Calculated properties

formula	space group	case	theory	remark	result	experimental value
Hg6Se5Te	P3m1	-	DFT-PBE	-	VRH shear modulus G 12.95 GPa; Hill Young's modulus EH 35.09 GPa; elastic constant C11 58.45 GPa; elastic constant C12 34.97 GPa; elastic constant C13 26.64 GPa; elastic constant C33 69.49 GPa	-
ReO3-type tungstic oxide	-	-	DFT-PBE	-	VRH shear modulus G 129.6 GPa; Hill Young's modulus EH 328.2 GPa; total-energy difference E − E_P6/mmm -1.92 meV atom⁻¹; Poisson's ratio (Voigt–Reuss–Hill average) 0.267; aggregate compressional wave velocity VP 7.644 km s⁻¹	-
2H-Si0.5Ge0.5	-	-	DFT-PBE	-	VRH shear modulus G 54.96 GPa; Hill Young's modulus EH 132.5 GPa; total-energy difference E − E_Pmm2 16.61 meV atom⁻¹	-
ScYN2	P4/mmm	on the lattice of ScInN2	DFT-PBEsol	-	VRH shear modulus G 166.1 GPa; Hill Young's modulus EH 407.6 GPa; elastic constant C11 474.5 GPa; elastic constant C12 183.4 GPa; elastic constant C13 110.3 GPa; elastic constant C33 486.9 GPa	-
HfWCAl	R3m	-	MACE-MPA-0 (machine-learned potential)	-	VRH shear modulus G 76.27 GPa; Hill Young's modulus EH 201.1 GPa; elastic constant C11 298.9 GPa; elastic constant C12 114.2 GPa; elastic constant C13 126.3 GPa; elastic constant C33 329.8 GPa	-
Mg3Zn3S5Se	P3m1	-	PET-OMat-S (machine-learned potential)	-	VRH shear modulus G 23.40 GPa; Hill Young's modulus EH 61.96 GPa; elastic constant C11 93.08 GPa; elastic constant C12 45.46 GPa; elastic constant C13 36.00 GPa; elastic constant C33 106.6 GPa	-
wurtzite indium monoantimonide	P63mc	-	DFT-PBEsol	-	VRH shear modulus G 20.06 GPa; Hill Young's modulus EH 52.05 GPa; energy difference ΔE with respect to the zincblende phase 9.72 meV atom⁻¹; Poisson's ratio (Voigt–Reuss–Hill average) 0.297; empirically estimated Vickers hardness 3.029 GPa; aggregate compressional wave velocity VP 3.503 km s⁻¹	InSb (F-43m): Poisson's ratio 0.298 (isotropic average of measured elastic constants), Knoop hardness 220 kgf/mm², or 2.16 GPa (25 g load, orientation-dependent), longitudinal speed of sound 3.66 km/s (298 K); InSb (zincblende, F-43m): shear modulus 24.2 GPa (isotropic polycrystal average), Young's modulus 61.9 GPa (isotropic polycrystal average)
cubic PbTiO3	Pm-3m	started as Pm-3m	MACE-MPA-0 (machine-learned potential)	-	VRH shear modulus G 89.14 GPa; Hill Young's modulus EH 228.8 GPa; total-energy difference E − E_P4mm 47.41 meV atom⁻¹; Poisson's ratio (Voigt–Reuss–Hill average) 0.283; aggregate compressional wave velocity VP 6.067 km s⁻¹; polycrystalline transverse sound velocity 3.335 km s⁻¹	PbTiO3 (P4mm): Young's modulus 81 GPa (298 K); PbTiO3 (phase not stated): Poisson's ratio 0.2 (approximate, ceramic with PbTiO3 main phase)
Mg3CdZn4O8	Pm	-	SevenNet-0+D3(BJ) (machine-learned potential)	-	VRH shear modulus G 37.33 GPa; Hill Young's modulus EH 101.9 GPa	-
Na6ZnTl2	C2/m	-	PET-MAD-S 1.6 (machine-learned potential)	doubtful	VRH shear modulus G 7.94 GPa; Hill Young's modulus EH 20.90 GPa; Poisson's ratio (Voigt–Reuss–Hill average) 0.316; aggregate compressional wave velocity VP 2.736 km s⁻¹; polycrystalline transverse sound velocity 1.420 km s⁻¹; Debye temperature ΘD from the average sound velocity 154.6 K	-
Ba2CuCrF8	Fmmm	-	PET-OMat-S (machine-learned potential)	-	VRH shear modulus G 13.97 GPa; Hill Young's modulus EH 38.55 GPa	-
TaCoAl	Cmmm	-	MACE-MPA-0 (machine-learned potential)	-	VRH shear modulus G 50.42 GPa; Hill Young's modulus EH 137.9 GPa; Poisson's ratio (Voigt–Reuss–Hill average) 0.368; aggregate compressional wave velocity VP 4.825 km s⁻¹; polycrystalline transverse sound velocity 2.207 km s⁻¹; Debye temperature ΘD from the average sound velocity 305.3 K	-
LaOBiTe2	P4/nmm	-	SevenNet-l3i5+D3(BJ) (machine-learned potential)	-	VRH shear modulus G 17.71 GPa; Hill Young's modulus EH 47.76 GPa; elastic constant C11 91.38 GPa; elastic constant C12 56.61 GPa; elastic constant C13 33.67 GPa; elastic constant C33 61.41 GPa	-
CaLa2SnO6	P21/c	-	MACE-MPA-0 (machine-learned potential)	-	VRH shear modulus G 57.61 GPa; Hill Young's modulus EH 149.6 GPa	-
indium mononitride (InN)	F-43m	-	DFT-PBEsol	-	VRH shear modulus G 52.73 GPa; Hill Young's modulus EH 140.0 GPa; E − EWZ 10.72 meV atom⁻¹; Poisson's ratio (Voigt–Reuss–Hill average) 0.328; empirically estimated Vickers hardness 7.963 GPa; aggregate compressional wave velocity VP 5.460 km s⁻¹	InN (wurtzite, P63mc): Knoop hardness 1140 kgf/mm²
Li2CS3	P63/mcm	-	MACE-MPA-0 (machine-learned potential)	-	VRH shear modulus G 21.66 GPa; Hill Young's modulus EH 55.10 GPa; elastic constant C11 86.04 GPa; elastic constant C12 39.39 GPa; elastic constant C13 15.49 GPa; elastic constant C33 62.08 GPa	-